- hexagonal HfNbNi$_{6}$ (P-6m2): DFT-r2SCAN formation energy -0.37 eV per atom
- AmZn5 (P6/mmm): DFT-r2SCAN wavelength (dip in reflectance) 490 nm, reflectance (dip in reflectance) 54 %
- orthorhombic HfZr$_{2}$NiRu$_{2}$Al$_{3}$ (Amm2): DFT-r2SCAN mean Bader charge (Hf) 1.52 e, mean Bader charge (Zr) 1.50 e, mean Bader charge (Ni) -3.03 e, mean Bader charge (Ru) -2.46 e, mean Bader charge (Al) 1.14 e
- tetragonal SrPb$_{3}$Se$_{4}$ (I4/mmm): r2SCAN+rVV10 shifted to the HSE06 gap refractive index at long wavelengths 3.53, electronic permittivity 12.4, refractive index at 589 nm 4.67, birefringence at long wavelengths 0.209, birefringence at 589 nm 0.673, onset of direct absorption at 1 per μm 1.29 eV
- tetragonal Pt$_{7}$Al$_{2}$Sn (I4/mmm): DFT-r2SCAN colour CIELAB (L*) 82, colour CIELAB (a*) 1, colour CIELAB (b*) 0.00, colour CIELAB (C*) 1
- orthorhombic KHgRhF$_{6}$ (Imma): DFT-r2SCAN formation energy -2.00 eV per atom
- monoclinic K$_{4}$CePu$_{3}$O$_{12}$ (C2/m): r2SCAN+U mean Bader basin volume (K) 18.3 Å³, mean Bader basin volume (Ce) 15.6 Å³, mean Bader basin volume (Pu) 14.3 Å³, mean Bader basin volume (O) 15.2 Å³
- monoclinic Y$_{3}$Sc$_{2}$ (C2/c): DFT-r2SCAN nearest neighbours (Y–Sc) 3.42 Å
- monoclinic Y$_{6}$AsTe$_{3}$S$_{2}$ (C2/m): r2SCAN+rVV10 bulk modulus 78 GPa
- orthorhombic ScIrPtGa (Pmmm): DFT-r2SCAN field gradient Vzz (Sc) -2.60 ×10²¹ V/m², field gradient's asymmetry (Sc) 0.51, quadrupole coupling size (Sc) 13.8 MHz, highest NQR line (Sc) 2.88 MHz, field gradient Vzz (Ga) -2.57 ×10²¹ V/m², field gradient's asymmetry (Ga) 0.61
- tetragonal Ho$_{4}$Si$_{2}$O$_{7}$S$_{3}$ (I4$_{1}$/amd): DFT-r2SCAN volume 14.2 Å³ per atom; vs expt.: volume 14.45 Å³/atom (diffraction)
- Mo3PdN (Cmmm): DFT-r2SCAN nearest neighbours (Mo–N) 2.05 Å, nearest neighbours (Pd–Pd) 2.80 Å
- monoclinic RbCrH$_{2}$F$_{6}$ (C2/c): r2SCAN+U+rVV10 magnetic moment 0.30 μB per atom
- orthorhombic SnSeS (Pmn2$_{1}$): r2SCAN+rVV10 volume 24.9 Å³ per atom
- monoclinic Ca$_{2}$Mn$_{2}$Ge$_{2}$N (C2/m): DFT-r2SCAN states at the Fermi level per eV per atom of its element (Ca 3d) 0.12, states at the Fermi level per eV per atom of its element (Mn 3d) 0.36, states at the Fermi level per eV per atom of its element (Ge 4s) 0.014, states at the Fermi level per eV per atom of its element (Ge 4p) 0.26, states at the Fermi level per eV per atom of its element (N 2p) 0.086
- Rb2KLuI6 (Fm-3m): r2SCAN+rVV10 shifted to the HSE06 gap onset of direct absorption at 10 per μm 4.71 eV, direct absorption at 589 nm 0.00 per μm, efficiency of an ideal solar cell 0.5 μm thick by direct absorption 0.0 %
- LaFe6Si6 (P6/mmm): DFT-r2SCAN plasma frequency 2.06 eV, rms Fermi velocity 2.41 ×10⁵ m/s, resistivity times mean free path 29.9 ×10⁻¹⁶ Ω m², lowest plasma frequency 1.69 eV, highest plasma frequency 2.22 eV, resistivity times mean free path along best axis 26.5 ×10⁻¹⁶ Ω m²
- orthorhombic CePN$_{3}$ (Cmcm): DFT-r2SCAN volume 13.2 Å³ per atom
- tetragonal TiMnPt$_{2}$ (P4/mmm): DFT-r2SCAN states at the Fermi level 0.74 per eV per atom
- Fe1 P6 Rh1 (#12): DFT-r2SCAN states at the Fermi level per eV per atom of its element (Fe 3d) 0.32, states at the Fermi level per eV per atom of its element (Rh 4d) 0.026, states at the Fermi level per eV per atom of its element (P 3p) 0.044
- orthorhombic SnSbAs (Imm2): r2SCAN+rVV10 mean Bader charge (Sn) 0.57 e, mean Bader charge (Sb) 0.05 e, mean Bader charge (As) -0.62 e
- cubic ScPtZnIn (F-43m): DFT-r2SCAN electrons per atom (filled shells, Sc 3d) 2.1, band centre from the Fermi level (filled shells, Sc 3d) -2.23 eV, electrons per atom (filled shells, Pt 5d) 9.1, band centre from the Fermi level (filled shells, Pt 5d) -3.45 eV, electrons per atom (filled shells, Zn 3d) 10, band centre from the Fermi level (filled shells, Zn 3d) -7.85 eV
- hexagonal LaMgIr (P-62m): DFT-r2SCAN nearest neighbours (Mg–Ir) 2.74 Å, nearest neighbours (La–Ir) 3.07 Å
- triclinic Cu$_{3}$Mn$_{2}$O$_{8}$ (P-1): r2SCAN+U volume 11.5 Å³ per atom
- monoclinic Ni$_{4}$Rh$_{3}$Ir (C2/m): DFT-r2SCAN (remark: metallic, and in good metals electrons carry most of the heat) bulk over shear modulus 2.15, longitudinal sound speed 5.57 km/s, transverse sound speed 2.99 km/s, mean sound speed 3.34 km/s, Debye temperature 428 K, minimum lattice thermal conductivity 1.2 W/(m K)
- monoclinic CaY$_{2}$ScAs$_{4}$ (P2/m): DFT-r2SCAN wavelength (dip in reflectance) 420 nm, reflectance (dip in reflectance) 28 %
- monoclinic Ni$_{7}$Pd$_{5}$ (C2/m): DFT-r2SCAN resistivity times mean free path along worst axis 14.5 ×10⁻¹⁶ Ω m², spin polarisation of current 55 %
- Sr3BiMn2Ti2O12 (C2/m): r2SCAN+U hole mass (along [10−1]) 0.44 m_e, hole mass (along b) 12 m_e, hole mass (along [101]) 18 m_e
- Cd2P3Cl (C2/c): DFT-r2SCAN elastic constant (C46) -5.4 GPa
- monoclinic Th$_{2}$(BO$_{4}$)(PO$_{4}$) (P2$_{1}$/c): DFT-r2SCAN formation energy -3.38 eV per atom
- LaNiRhSbP (P4/nmm): DFT-r2SCAN nearest neighbours (Rh–P) 2.37 Å, nearest neighbours (Ni–Sb) 2.54 Å, nearest neighbours (La–P) 3.17 Å
- trigonal SrAlSi$_{2}$ (P-3m1): DFT-r2SCAN mean Bader basin volume (Sr) 19.6 Å³, mean Bader basin volume (Al) 8.2 Å³, mean Bader basin volume (Si) 31.9 Å³